DFT results

TaVPt6 (space group Cmmm, No. 65) was studied in LDA, where its N(E) within ~0.2 eV of EF equals 0.667 states/eV per atom, its spin polarization around the Fermi energy equals 4.47 % and its maximum local spin moment equals 0.215 μB.

Within HSE, CuSn4 (space group Ccce, No. 68) is found to have a calculated electronic band gap of 0.00 eV.

Within r²SCAN, Li3Zr3PdPt2Ga3 (space group Imm2) is found to have an avg. distance from Pd to its 8 NNs of 2.724 angstrom.

RbKAu2SeS (space group Amm2) (-1% biaxial strain in the (001) plane) was studied in r²SCAN, where its calculated electronic band gap equals 2.23 eV.

Within r²SCAN, HfCu (space group Pmma, No. 51) is found to have an enthalpy of formation of -0.08 eV atom⁻¹.

LaScSi (space group P4/nmm, No. 129) was studied in rev-vdW-DF2, where its N(E) within ~0.2 eV of EF equals 1.527 states/eV per atom.

Within HSE, BaPtInSn2 (space group Imm2, No. 44) (+0.8% (001) biaxial strain) is found to have a N(E) within ~0.2 eV of EF of 0.346 states/eV per atom, an E_strain of 0.855 meV atom⁻¹ and a mean biaxial stress (tension positive) of 0.651 GPa.

Cr2AlB (space group P63/mmc, No. 194) was studied in PET-OMat-S (machine-learned potential), where its lowest zone-center optical phonon frequency (negative if imaginary) equals 107.4 cm^-1.

Sr2Cu (space group Pnnm, No. 58) (using the Sr2Au cell parameters) was studied in HSE (remark: without LO-TO splitting), where its maximum zone-center phonon frequency (no LO-TO splitting) equals 127 cm^-1.

Within SevenNet-0 (machine-learned potential), LaPtAs (space group P63/mmc, No. 194) is found to have a modulus of rigidity (Hill average) of 21.90 GPa, a modulus of elasticity (Hill average) of 61.10 GPa, a single-crystal elastic constant C11 of 160.2 GPa, a single-crystal elastic constant C12 of 120.8 GPa, a single-crystal elastic constant C13 of 69.58 GPa and a single-crystal elastic constant C33 of 97.54 GPa.

Ti2PdB2 (space group Cmmm) was studied in SevenNet-0 (machine-learned potential) (remark: doubtful: it relaxed to a cell whose proportions differ from the given one's by over 8%), where its mean atomic volume equals 11.3 Å³ per atom.

LaGaOSe2 (space group Pbcm, No. 57) was studied in BEEF-vdW (remark: doubtful), where its hole effective mass mh* harmonically averaged over directions equals 0.518 mₑ.

Within r²SCAN, Cs5CuSbAs (space group R3m, No. 160) is found to have an average ε∞ of 6.350 and a mean long-wavelength refractive index of 2.520.

WAs2 (space group C2/m) (-1.2% biaxial strain in the (010) plane) was studied in PET-OMat-S (machine-learned potential), where its mean atomic volume equals 17.1 Å³ per atom.

PdPtCl6 (space group R-3, No. 148) was studied in GGA-PBEsol, where its single-crystal elastic constant C33 equals 86.47 GPa, its single-crystal elastic constant C44 equals 5.33 GPa, its Poisson's ratio (Voigt–Reuss–Hill average) equals 0.407, its polycrystalline longitudinal sound velocity equals 3.092 km s⁻¹, its isotropic aggregate VS equals 1.224 km s⁻¹ and its θD from the mean sound velocity equals 150.4 K.

Within GGA-PBEsol, Co2NiGa3 (space group P4/mmm, No. 123) is found to have a mean atomic volume of 11.6 Å³ per atom.

CaTiPt2Al (space group I-4m2, No. 119) was studied in r²SCAN, where its mean atomic volume equals 19.3 Å³ per atom.

Within GGA-PBEsol, Pt4Ge4Te3S (space group R3, No. 146) is found to have a bulk modulus K of 130 GPa.

ZnPbP2 (space group I-42d, No. 122) was studied in HSE, where its calculated electronic band gap equals 0.53 eV.

Within rev-vdW-DF2, Au2GeSb (space group R3m) is found to have a N(E) within ~0.2 eV of EF of 0.456 states/eV per atom and a mean carrier speed at the Fermi energy of 8.575 10⁵ m/s.

Within r2SCAN+D3(BJ), YCdNS (space group R-3m, No. 166) (using the YZnNS cell parameters) (remark: without LO-TO splitting) is found to have a maximum zone-center phonon frequency (no LO-TO splitting) of 381 cm^-1.

L12 Fe3Ge was studied in LDA, where its net spin moment equals 1.49 Bohr magnetons per atom. Experiment gives it a saturation moment per atom of 1.65 μB (cubic L1_2 (ε1), 0 K).

ordered Ga0.5Al0.5As (space group Pmm2, No. 25) was studied in r²SCAN, where its mean atomic volume equals 22.8 Å³ per atom.

WMoSi (space group Pmmn, No. 59) was studied in HISS+SOC, where its calculated electronic band gap equals 0.00 eV.

Al5P3BiSb (space group R3m, No. 160) ([1-100], [0001] shear strain component = +5.4%) was studied in HISS, where its E_strain equals 7.650 meV atom⁻¹ and its shear stress component equals 1.866 GPa.

ZnIn2SeS3 (space group Cm, No. 8) was studied in LDA, where its mean atomic volume equals 23.5 Å³ per atom.

Within BEEF-vdW, ordered Cd0.5Zn0.5Te (space group R3m, No. 160) is found to have a mean atomic volume of 33.7 Å³ per atom.

ordered HfS0.25Se1.75 (space group P3m1, No. 156) was studied in r²SCAN (remark: doubtful: it includes the strain energy of another functional's geometry), where its enthalpy of formation equals -1.58 eV atom⁻¹.

MgGa2Se4 (space group P-42m, No. 111) was studied in SOGGA, where its lowest zone-center optical phonon frequency (negative if imaginary) equals 71.59 cm^-1.

Within SCAN+rVV10, Cs2LiInCl6 (space group Fm-3m, No. 225) (at 1 GPa) is found to have a mean atomic volume of 25.8 Å³ per atom. In the lab, Cs2LiInCl6 (R-3m) at ambient pressure shows a volume of 28.02 Å³/atom (diffraction).

Ba3PtO4 (space group I4/mmm) was studied in GGA-PBEsol, where its mean atomic volume equals 17.6 Å³ per atom.

beta-SrSi2 (space group I41/amd) was studied in HSE, where its calculated electronic band gap equals 0.00 eV. In experiments on SrSi2 (P4132), the band gap is 0.04 eV (infrared optical conductivity).